Simulation summary

| formula | space group | system | observed | method | result |
|---|---|---|---|---|---|
| Sn2IrRhBa | I-4m2, no. 119 | - | - | r²SCAN | unit cell dimension a 4.488 angstrom; c 12.01 angstrom; crystal density 9.201 g/cc; average nearest-neighbor distance 2.808 angstrom |
| As2Se3 (arsenic(III) selenide) | R-3m, no. 166 | +1.2% biaxial strain in the (0001) plane | unstrained As2Se3 (P21/c): volume = 25.93 Å³/atom (diffraction) | LDA | volume per atom 21.9 Å³/atom |